formula	space group	case	functional	remark	result	lab value
In2PSb	R3m	-	DFT (PBEsol)	-	C44 21.16 GPa; Voigt-Reuss-Hill Poisson ratio ν_VRH 0.304; HV (empirical estimate) 3.489 GPa; vL (polycrystal) 3.929 km s⁻¹; polycrystalline transverse sound velocity 2.085 km s⁻¹; elastic-constant Debye temperature TD 223.6 K	-
Hf2WTi2C5	R3m	+1.5% uniaxial strain along [1-100]	DFT (PBEsol)	-	V/N 11.0 Å^3/atom	-
BiSbO4	P-4m2	-	SevenNet-0 (machine-learned potential)	without LO-TO splitting	maximum zone-center phonon frequency (no LO-TO splitting) 553 1/cm	BiSbO4 (C2/c): highest zone-centre phonon = 783 cm⁻¹ (powder, Raman)
In4AlN5	C2/m	+2% biaxial strain in the (001) plane, other dimensions held	GFN1-xTB (tight binding)	-	strain energy per atom 9.498 meV per atom; mean in-plane normal stress in the tension-positive convention 5.241 GPa	-
SrCuSb	F-43m	-	DFT (PBE)	-	B0 46 GPa	-
PdPt3	Pmmm	-	TPSS	doubtful: it includes the strain energy of another functional's geometry	E_form -0.02 eV/atom	-
WVSeTe3	P3m1	-	rev-vdW-DF2	-	magnetization M 0.13 μB/atom	-
Rb3Cr2O2F7	C2/c	-	PBE+U	-	V/N 17.3 Å^3/atom	-
CrMnPGe	Cm	-	DFT-LDA	doubtful	electronic DOS in a window of about ±0.4 eV centered on the Fermi energy 0.876 states/eV per atom; largest single-site spin moment (m_max) 1.057 Bohr magnetons	-
HfSnS4	C2/m	-3.6% uniaxial strain along [001]	PBE+D3(BJ)	-	longest Hf bond length in the first coordination shell 2.551 Å; avg. transverse strain εT 0.940 %	-
CoPtAl2	P3m1	-	MACE-MPA-0 (machine-learned potential)	-	shear modulus (VRH average) 50.50 GPa; polycrystalline Young's modulus (Hill) 136.2 GPa; C11 205.1 GPa; C12 108.5 GPa; C13 111.7 GPa; C33 293.9 GPa	-
rutile MoO2	P42/mnm	-	LAK	-	electronic DOS in a window of about ±0.2 eV centered on the Fermi energy 0.304 states/eV per atom	-
Sr4IBr7	Cm	on the lattice of Ca4IBr7	PBE0	-	computed smallest valence-to-conduction band gap at the same k-point 6.048 eV	-
BaPt5	P6/mmm	+1.5% biaxial strain in the (0001) plane	r2SCAN meta-GGA	-	strain along the (0001) plane normal -1.203 %	-
CdZnS2	P-4m2	-4.5% uniaxial strain along [100]	Stillinger-Weber (force field)	-	strain energy per atom 14.14 meV per atom; uniaxial stress (+ tensile, − compressive) -4.136 GPa	-
SiP2O7	P63/m	-	DFT-LDA	without LO-TO splitting	maximum zone-center phonon frequency (no LO-TO splitting) 1289 1/cm	SiP2O7 (cubic, Pa-3): highest zone-centre phonon = 1234 cm⁻¹ (polycrystal, Ag mode, Raman spectroscopy)
Pd3NiSi8	Pmmm	-	MACE-MPA-0 (machine-learned potential)	-	E_form -0.22 eV/atom	-
WSeTe	-	sheet	r2SCAN meta-GGA	-	computed VBM–CBM gap 1.37 eV	-
cubic LaAlO3	-	-2.25% biaxial strain in the (001) plane, other dimensions held	DFT (PBEsol)	-	strain energy per atom 18.73 meV per atom; mean in-plane normal stress in the tension-positive convention -12.72 GPa	-
Ag4GeSiSb4	Amm2	-	DFT (PBEsol)	-	V/N 23.1 Å^3/atom	-
FeZn5O6	Cm	-	DFT (PBE)	-	mass density 5.338 g/cc; average distance from each atom to its closest neighbor 1.992 Å; unit-cell parameter a 12.04 Å; cell parameter along the b axis 3.279 Å; unit-cell edge length c 7.825 Å; β (conventional cell) 105.3 degrees	-
In2Au2O3S3	C2	-2% biaxial strain in the (100) plane	DFT (PBEsol)	-	V/N 17.2 Å^3/atom	-
alpha-CsCl	Pm-3m	-0.75% biaxial strain in the (111) plane	DFT (PBEsol)	-	ε(0) 8.1	unstrained CsCl (Pm-3m): static permittivity = 7.2
V3As2O8	P-1	-	PBE+U	-	E_form -1.93 eV/atom	-